Measurements on CdP2 (P43212) at ambient pressure find a band gap of 2.06 eV (single crystal, 300 K). CdP2 (Pna21) (at 3 GPa) was studied in HSE06 hybrid DFT, where its computed band-gap energy equals 2.13 eV.
Co₃PtN (P4̄m2, tetragonal) was studied in r2SCAN meta-GGA (remark: not the ground state), where its density of states within about 0.4 eV of the Fermi energy equals 0.989 states/eV per atom, its largest normal-mode wavenumber at the simulation cell's Brillouin-zone center equals 550.0 cm^-1, its maximum atom-resolved spin moment equals 1.708 μB and its M_orb for the most magnetic atomic species equals 0.057 μB.
V₂Ru (I4/mmm, tetragonal) was studied in RPA@PBEsol (remark: doubtful: it includes the strain energy of another functional's geometry), where its formation energy per atom equals -0.34 eV/atom.
IrCu₄ (Immm, orthorhombic) was studied in DFT (PBEsol), where its cell volume per atom equals 12.1 Å³/atom.
CuO (Cmce) was studied in DFT-LDA, where its density of states within about 0.2 eV of the Fermi energy equals 0.731 states/eV per atom.
Cr₆SnPb (Pm3̄, cubic) was studied in DFT (PBEsol), where its density of states within about 0.2 eV of the Fermi energy equals 0.952 states/eV per atom.
Within MACE-MPA-0 (machine-learned potential), ErZrCo₂ (Amm2, orthorhombic) is found to have a Debye temperature derived from elastic moduli of 239.4 K.
Within MACE-MPA-0 (machine-learned potential), Sc₃CoGa (P6₃/mmc, hexagonal) is found to have a formation energy per atom of -0.33 eV/atom.
SnPtS4 (Imma) was studied in HSE06 hybrid DFT, where its cell length a equals 7.118 Å, its b lattice parameter equals 7.342 Å, its lattice parameter c equals 10.14 Å, its density ρ equals 5.542 g cm⁻³ and its average nearest-neighbor distance equals 2.410 Å.
Within mTASK, double perovskite Cs₂NaScCl₆ (Fm3̄m, cubic) is found to have a computed lowest direct band-gap energy E_dir of 5.685 eV.
VGe₂ (Fddd, orthorhombic) was studied in AM05 (remark: doubtful: it includes the strain energy of another functional's geometry), where its formation energy per atom equals -0.23 eV/atom.
Within r2SCAN meta-GGA, Zr₃AlC (Pm3̄m, cubic) (biaxial ε∥ = -0.5%, (001) plane) is found to have a density ρ of 5.670 g cm⁻³, an average nearest-neighbor distance of 2.438 Å, a min. Zr–1NN distance of 2.248 Å, a longest center-to-vertex distance in the Zr coordination polyhedron of 2.265 Å and a lattice strain perpendicular to the (001) planes of 0.243 %.
post-perovskite MgGeO3 (Cmcm) (+1% biaxial strain in the (001) plane, other dimensions held) was studied in DFT (PBEsol), where its CBM effective mass equals 0.27 m0.
Within SevenNet-0 (machine-learned potential), Ti4FePd3 (P4/mmm) is found to have a lowest zone-center optical phonon frequency (negative if imaginary) of 49.87 cm^-1.
Within DFT-LDA, InAl3STe5 (Cm) (at 3 GPa) (remark: doubtful) is found to have a CBM effective mass of 0.23 m0.
NbPtAg3Pd (P1) was studied in r2SCAN meta-GGA, where its formation energy per atom equals -0.09 eV/atom.
As measured, WS2 (P63/mmc) has a Young's modulus of 302.4 GPa (monolayer). Within rev-vdW-DF2, 1T-WS₂ is found to have a density of states within about 0.2 eV of the Fermi energy of 0.405 states/eV per atom, a mean Fermi velocity ⟨vF⟩ of 4.368 10⁵ m/s, a shear modulus (VRH average) of 36.78 GPa, an E_VRH of 90.00 GPa, a total energy per atom referenced to the 2H (trigonal prismatic) polymorph of 290.6 meV atom⁻¹ and a VRH Poisson's ratio of 0.224.
FrRb2VTe4 (I-42m) was studied in r2SCAN meta-GGA, where its cell volume per atom equals 45.1 Å³/atom.
Within HSE06 hybrid DFT, ZrCo₄Cu (F4̄3m, cubic) (noncollinear tetrahedral spin configuration) is found to have a computed band-gap energy of 0.00 eV.
Within PET-MAD-S 1.6 (machine-learned potential), YZnIn (P6̄2m, hexagonal) is found to have a formation energy per atom of -0.53 eV/atom.
Within r2SCAN meta-GGA, AlB₆As₇ (R3, rhombohedral) is found to have a computed lowest direct band-gap energy E_dir of 2.494 eV.
InAl₂As₂Sb (Cm, monoclinic) was studied in AM05, where its CBM effective mass equals 0.07 m0.
Experiment gives VN (Fm-3m) a volume of 8.77 Å³/atom (diffraction). VN (I4₁md, tetragonal) was studied in optB86b-vdW, where its cell volume per atom equals 8.5 Å³/atom.
Within DFT-LDA, CuAl₃As₂Te₂ (P4̄m2, tetragonal) is found to have a CBM effective mass of 0.37 m0.